{"formula": "RuCo3", "sg": "R-3m", "case": "-1% biaxial strain in the (0001) plane", "xc": "DFT-PBEsol", "unit cell dimension a [Å]": 2.510, "c [Å]": 24.36, "mass density [g/cc]": 10.42, "mean nearest-neighbor separation [Å]": 2.454, "shortest bond length from Co to its first coordination sphere [Å]": 2.435, "longest Co bond length in the first coordination shell [Å]": 2.554}
{"formula": "4H-germanium", "case": "+1.5% isotropic strain within the (0001) plane", "xc": "DFT-PBE", "unit cell dimension a [Å]": 4.137, "c [Å]": 13.27, "mass density [g/cc]": 4.907, "mean nearest-neighbor separation [Å]": 2.507, "shortest bond length from Ge to its first coordination sphere [Å]": 2.494, "longest Ge bond length in the first coordination shell [Å]": 2.522, "lab value": "unstrained Ge (4-layer polytype, P63/mmc): a = 3.99, c = 13.107 Å (powder X-ray diffraction refinement); unstrained Ge (fcc, Fd-3m): density = 5.32 g/cm³ (293 K)"}
{"formula": "rhombohedral CsCdAs3O6", "sg": "R3", "xc": "DFT-r2SCAN", "unit cell dimension a [Å]": 9.793, "c [Å]": 7.989, "mass density [g/cc]": 4.250, "mean nearest-neighbor separation [Å]": 1.899}
{"formula": "alpha-beryllium monoxide", "case": "+1% isotropic strain within the (0001) plane", "xc": "DFT-PBEsol", "unit cell dimension a [Å]": 2.723, "c [Å]": 4.361, "mass density [g/cc]": 2.966, "mean nearest-neighbor separation [Å]": 1.654, "shortest bond length from Be to its first coordination sphere [Å]": 1.654, "longest Be bond length in the first coordination shell [Å]": 1.658, "lab value": "unstrained BeO (P63mc): density = 3.03 g/cm³ (293 K); unstrained BeO (wurtzite, P63mc): a = 2.7, c = 4.38 Å"}
{"formula": "ZrTi3Si4", "sg": "Pm", "case": "-2% uniaxial strain along [010]", "xc": "DFT-PBE", "unit cell dimension a [Å]": 5.114, "unit cell dimension b [Å]": 3.615, "c [Å]": 6.737, "mass density [g/cc]": 4.628, "mean nearest-neighbor separation [Å]": 2.504, "shortest bond length from Ti to its first coordination sphere [Å]": 2.559}
{"formula": "orthorhombic W2IrPt", "sg": "Pmm2", "case": "-2.25% isotropic strain within the (100) plane", "xc": "DFT-r2SCAN", "unit cell dimension a [Å]": 2.805, "unit cell dimension b [Å]": 4.370, "c [Å]": 4.790, "mass density [g/cc]": 21.36, "mean nearest-neighbor separation [Å]": 2.705, "shortest bond length from Pt to its first coordination sphere [Å]": 2.706}
{"formula": "tetragonal CsLiZnF4", "sg": "P4/mmm", "case": "4 GPa", "xc": "DFT-r2SCAN", "unit cell dimension a [Å]": 3.964, "c [Å]": 6.596, "mass density [g/cc]": 4.505, "mean nearest-neighbor separation [Å]": 2.122, "shortest bond length from F to its first coordination sphere [Å]": 1.929, "longest F bond length in the first coordination shell [Å]": 1.982}
{"formula": "Zr2CN", "sg": "Pmmn", "xc": "DFT-PBEsol", "unit cell dimension a [Å]": 3.266, "unit cell dimension b [Å]": 4.605, "c [Å]": 6.540, "mass density [g/cc]": 7.038, "mean nearest-neighbor separation [Å]": 2.292}
{"formula": "rhombohedral MnSbS3", "sg": "R-3", "case": "-2.4% isotropic strain within the (0001) plane", "xc": "rVV10", "unit cell dimension a [Å]": 6.285, "c [Å]": 18.05, "mass density [g/cc]": 4.403, "mean nearest-neighbor separation [Å]": 2.401, "shortest bond length from S to its first coordination sphere [Å]": 2.341, "longest S bond length in the first coordination shell [Å]": 2.960}
{"formula": "In2PAs", "sg": "R3m", "case": "+1.2% biaxial strain in the (11-20) plane", "xc": "DFT-PBE", "unit cell dimension a [Å]": 4.324, "c [Å]": 21.30, "mass density [g/cc]": 4.893, "mean nearest-neighbor separation [Å]": 2.621, "shortest bond length from In to its first coordination sphere [Å]": 2.604, "longest In bond length in the first coordination shell [Å]": 2.698}
{"formula": "orthorhombic Ge2SSe", "sg": "Pmn21", "case": "1.5 GPa", "xc": "rVV10", "unit cell dimension a [Å]": 3.822, "unit cell dimension b [Å]": 10.79, "c [Å]": 4.365, "mass density [g/cc]": 4.726, "mean nearest-neighbor separation [Å]": 2.532}
{"formula": "hexagonal NdCoAuSi3", "sg": "P-6m2", "xc": "DFT-PBE", "remark": "not the ground state", "unit cell dimension a [Å]": 5.391, "c [Å]": 3.951, "mass density [g/cc]": 8.089, "mean nearest-neighbor separation [Å]": 2.577}